Computed values

[DFT (LDA)] TaVPd2Si4 in P4/mmm: ΔHf = -0.42 eV/atom
[optB88-vdW] Cs2H2FCl3 in Fmm2: lowest zone-center optical phonon frequency (negative if imaginary) = 18.80 cm-1
[PET-OMAD-S (machine-learned potential)] SrPtGa3 in I4mm (remark: without LO-TO splitting): highest Γ-point phonon frequency = 203 cm-1
[DFT-PBEsol] Pt3Pd3Ag3CdIn2 in Cmm2: ΔHf = -0.27 eV/atom
[DFT-r2SCAN] CsK2Br3 in Immm, pressure: 4 GPa: longest Br bond length in the first coordination shell = 3.406 Å, relative volume variation = -16.65 %
[DFT-PBEsol] NbWSiC3 in P3m1, -0.8% biaxial strain parallel to (10-10) (remark: without LO-TO splitting): highest Γ-point phonon frequency = 756 cm-1
[rVV10] ordered BBr0.5I2.5 in Pm, pressure: 8 GPa: lowest zone-center optical phonon frequency (negative if imaginary) = 54.44 cm-1
[WC] Ni4Zn3Al in I4/mmm, pressure: 5 GPa: density of states N(E) averaged over approximately EF ± 0.2 eV = 0.372 states/eV per atom
[HSE12s] In4GaAs3Sb2 in R3m, pressure: 3 GPa: average volume per atom = 28.4 Å3/atom
[PBEsol+D3] anti-Ruddlesden-Popper Ba4Bi2O: average volume per atom = 35.5 Å3/atom
[WC] K3AuS2 in R-3c: calculated VBM–CBM gap = 2.44 eV
[DFT-HSE06] MgTe in P3m1: calculated min. direct gap = 3.301 eV [measured: MgTe (F-43m): band gap 3.6 eV]
[r2SCAN+SOC] TaGe in Cmcm: density of states N(E) averaged over approximately EF ± 0.2 eV = 0.576 states/eV per atom
[MACE-MPA-0 (machine-learned potential)] LaRuP in P4/nmm (remark: doubtful: it relaxed to a cell whose proportions differ from the given one's by over 8%): bulk modulus B = 58 GPa
[MACE-MPA-0 (machine-learned potential)] Sr4PdPt3As4 in C2: ΔHf = -1.02 eV/atom
[DFT-HSE06] Ga2B4As3Sb3 in P3m1: calculated VBM–CBM gap = 0.91 eV
[vdW-DF3-opt1] Zr3S5Te in P31m: average volume per atom = 23.9 Å3/atom
[DFT-r2SCAN] AuNi2In in F222: average volume per atom = 14.5 Å3/atom
[DFT-PBEsol] Sb3AsNb4O16 in P1: low-frequency dielectric constant = 46.8
[PET-OMat-S (machine-learned potential)] CaScZn4 in F-43m: bulk modulus B = 61 GPa
[BEEF-vdW] MgNi3Sc4 in Im-3m: ΔHf = -0.31 eV/atom
[r2SCAN+D3(BJ)] Bi2Se2IBr in Pm, +2.4% axial strain along [001] at fixed cross-section: energy difference ΔE with respect to the unstrained lattice = 2.523 meV/atom, uniaxial stress (+ tensile, − compressive) = 0.953 GPa
[AM05] NaGeP in P6_3mc: average volume per atom = 21.6 Å3/atom
[TM] NaAg2BiBr4Cl2 in P1 (remark: doubtful): reciprocal of the direction-averaged inverse hole effective mass = 1.228 m_0
[AM05] Ti3Co6NiPt2 in C2/m (remark: doubtful: it includes the strain energy of another functional's geometry): ΔHf = -0.44 eV/atom
[DFT-HSE06] Rb2PdF3Cl in Amm2: conduction-band effective mass = 1.89 m_0
[DFT-r2SCAN] ordered MgTe0.75S0.25 in P-43m: ΔHf = -1.17 eV/atom
[TM] Sr2Ir2AlSi in P4mm, -3% biaxial strain in the (001) plane: density of states N(E) averaged over approximately EF ± 0.2 eV = 0.663 states/eV per atom, energy difference ΔE with respect to the unstrained lattice = 24.69 meV/atom, avg. in-plane stress (+ = tension) = -5.394 GPa
[DFT-r2SCAN] KAg3Se2 in P-3m1: reciprocal of the direction-averaged inverse hole effective mass = 0.567 m_0
[SevenNet-l3i5 (machine-learned potential)] Hf3PtCu2 in P4/mmm (remark: without LO-TO splitting): highest Γ-point phonon frequency = 146 cm-1
[DFT-PBEsol] Ra2Mg4Se5S in C2: ΔHf = -1.50 eV/atom
[DFT-r2SCAN] distrontium germanide in Fm-3m: conduction-band effective mass = 0.59 m_0